First-principles data

compound; symmetry; case; theory; remark; result; expt.
ScZn3AlO6; R3m; -0.75% biaxial strain in the (11-20) plane; GGA-PBEsol; -; computed band gap E_g 2.06 eV; -
Ba2VMoO6; Fm-3m; at 10 GPa; r²SCAN; -; density of states N(E) averaged over approximately E_F ± 0.2 eV 0.339 states/eV per atom; -
SrAg2SiS3Se; P1; -; HSE; -; computed band gap E_g 1.57 eV; -
Ga5N2As2Sb; Cm; -; GGA-PBEsol; -; cell volume per atom 18.3 Å^3/atom; -
Sb2O5; Pbam; -; WC; doubtful: it includes the strain energy of another functional's geometry; E − E(C2/c) 70.34 meV per atom; -
orthorhombic BaTiO3; -; -; rigid-ion Morse (force field); doubtful; cell volume per atom 12.8 Å^3/atom; volume = 12.87 Å³/atom (diffraction)
Rb2Ag2ZrSe4; C222; -; HSEsol; -; "computed minimum direct band gap 2.926 eV; median photon energy of the optical transitions 6.038 eV"; -
AgZn2ScSe4; Pm; -; vdW-DF-C09; -; electron band mass 0.32 m_e; -